Simulation summary

- B2 VRu, (110) surface, 6.3 Å thick film: HSE theoretical bandgap energy 0.00 eV [expt.: bulk VRu (CsCl type, Pm-3m): band gap 0 eV (a metal, no gap)]
- RuNi3Si4 (R3, rhombohedral): MVS density of states within about 0.4 eV of the Fermi energy 0.281 states/eV per atom
- Sc8As3PSe4 (R-3m, rhombohedral), substitutional Cl on the Se site (Cl_{Se}) (site 1 of 2), 1 out of 8: PET-OMAD-S (machine-learned potential) substitution energy 0.52 eV
- VPd8 (I4/mmm, tetragonal), substitutional Pt on the Pd site (Pt_{Pd}) (next to 10 Pd and 2 V), 1 out of 24: MACE-MPA-0 (machine-learned potential) substitution energy -0.27 eV
- HfMn2 (P6_3/mmc, hexagonal), (10-10) surface, 8.4 Å thick film: r²SCAN (remark: doubtful) theoretical bandgap energy 0.00 eV
- α-V2O5, substitutional Y on the vanadium site (Y_{V}), 1 out of 8: optB88-vdW total spin magnetic moment of the cell 0.000 Bohr magnetons, maximum atom-resolved spin moment 0.174 Bohr magnetons
- tetragonal ZnV2O4: LDA (remark: not the ground state) density of states within about 0.4 eV of the Fermi energy 0.678 states/eV per atom, DOS spin polarization near E_F 74.33 %, maximum atom-resolved spin moment 1.939 Bohr magnetons [expt.: ordered moment 0.65 μB (for V, 1.8 K, neutron powder diffraction)]
- Mg2BeCd3Te6 (P3m1, trigonal): GGA-PBEsol K_0 41 GPa
- La4AsTe3 (R-3m), (10-10) surface, 5.1 Å film: r²SCAN density of states within about 0.2 eV of the Fermi energy 0.533 states/eV per atom
- ZrTa2MoS8 (Pmm2, orthorhombic): r2SCAN+rVV10 lattice parameter a 3.340 Å, unit-cell parameter b 12.35 Å, length of lattice vector c 5.824 Å
- Zr5CuSb3 (P6_3/mcm, hexagonal): HISS density of states within about 0.4 eV of the Fermi energy 0.437 states/eV per atom
- Ca2WO5 (C2, monoclinic): r2SCAN+D3(BJ)-ATM theoretical largest spacing between adjacent energy levels near the Fermi level 3.957 eV, theoretical E_gap (HOMO-LUMO) 3.957 eV